Simulation summary

When Zn2Mn5Hf3 [Amm2] is calculated with PET-OMat-S (machine-learned potential), the cell volume per atom is 14.8 A^3/atom.

When gray As (-1% uniaxial strain along [1-100]) is calculated with rVV10, the cell volume per atom is 23.8 A^3/atom. Measurements on unstrained As (R-3m) find a volume of 21.30 Å³/atom (4 K, diffraction).

When Ag2Pd5Te [I4mm] is calculated with vdW-DF-C09, the cell volume per atom is 16.2 A^3/atom.

We ran HSE06 on Au2Ta [P6/mmm] and found that its cell volume per atom is 17.0 A^3/atom.

We ran r2SCAN on Mn5ZrHf4 [P4/mmm] and found that its cell volume per atom is 18.0 A^3/atom.

When AlCo5 [P-62m] is calculated with PET-OMat-S (machine-learned potential), the cell volume per atom is 11.2 A^3/atom.

When GaBAl3O8 [Cm] is calculated with MACE-MPA-0 (machine-learned potential), the cell volume per atom is 10.0 A^3/atom.

When LuFeSi [P4/nmm] is calculated with GAM, the cell volume per atom is 16.3 A^3/atom.

We ran vdW-DF-C09 on Pt2SnS3Se3 [P3m1] and found that its cell volume per atom is 20.8 A^3/atom.

When A15 SnV3 is calculated with r2SCAN, the cell volume per atom is 15.0 A^3/atom. Experiment gives it a volume of 15.35 Å³/atom (diffraction).

We ran PBEsol on PtWGe [Pnma] and found that its cell volume per atom is 15.0 A^3/atom.

We ran PBEsol on SnCdAsSb [Cc] (-2% uniaxial strain along [001]) and found that its cell volume per atom is 30.7 A^3/atom.

We ran HSE06 on Mg2CdZnTe4 [I-42m] and found that its cell volume per atom is 32.9 A^3/atom.

We ran PBEsol on Hg2CdZn2Se2Te3 [P1] (Cm order with 54% unlike pairs) and found that its cell volume per atom is 29.3 A^3/atom.

When LuPd5Al4 [P4/mmm] is calculated with HSE06, the cell volume per atom is 15.3 A^3/atom.

We ran HSE06 on Cd2NiC10N4O8H14Cl4 [P-1] and found that its cell volume per atom is 12.8 A^3/atom.

When HgGeTe [C2/m] (at 1.5 GPa) is calculated with PBEsol, the cell volume per atom is 27.2 A^3/atom.

When Fe3Ga2Si4 [Cmcm] is calculated with PBEsol, the cell volume per atom is 12.2 A^3/atom.

We ran r2SCAN on MgCdZn4Te6 [P3m1] and found that its cell volume per atom is 30.5 A^3/atom.

We ran r2SCAN on Ga3BN2As2 [Pm] and found that its cell volume per atom is 14.5 A^3/atom.

When CsAuZnSe2 [Cmme] is calculated with MACE-MPA-0 (machine-learned potential), the cell volume per atom is 31.4 A^3/atom.

We ran SCAN+rVV10 on antiperovskite SnBa3O [Pm-3m] (+3% biaxial strain in the (001) plane) and found that its cell volume per atom is 33.4 A^3/atom. Experiment gives unstrained SnBa3O (Pm-3m) a volume of 32.34 Å³/atom (diffraction).

When CsH3Zn2S2O10 [C2/m] is calculated with PBEsol, the cell volume per atom is 12.7 A^3/atom.

We ran HSE06 on K2MgZrSe3S [C2/m] (C2/m order with 44% unlike pairs) and found that its cell volume per atom is 25.5 A^3/atom.

We ran GFN1-xTB (tight binding) on Mo3WS6Se2 [Imm2] (at 0.5 GPa) (remark: doubtful: it relaxed to a cell whose proportions differ from the given one's by over 8%) and found that its cell volume per atom is 17.8 A^3/atom.

We ran PET-OMat-S (machine-learned potential) on InU [P4/mmm] and found that its cell volume per atom is 23.1 A^3/atom.

When Pt9MnZr2 [P4/mmm] is calculated with HSE06, the cell volume per atom is 15.8 A^3/atom.

When Si2GeC3 [Cm] is calculated with r2SCAN, the cell volume per atom is 10.9 A^3/atom.

We ran WC on Al2CuNiRu2 [P4mm] (at 5 GPa) and found that its cell volume per atom is 12.3 A^3/atom.

We ran GFN1-xTB (tight binding) on Nb2WS4Se2 [P3m1] (+3% biaxial strain in the (0001) plane) (remark: doubtful: it relaxed to a cell whose proportions differ from the given one's by over 8%) and found that its cell volume per atom is 18.3 A^3/atom.

We ran r2SCAN+rVV10 on CuCo3TaTi [R3m] and found that its cell volume per atom is 12.3 A^3/atom.

We ran rVV10 on C10H6B2F4N4 [C2/m] (at 2 GPa) and found that its cell volume per atom is 9.4 A^3/atom. Measurements on C10H6B2F4N4 (C2/m) at ambient pressure find a volume of 10.73 Å³/atom (150 K, diffraction).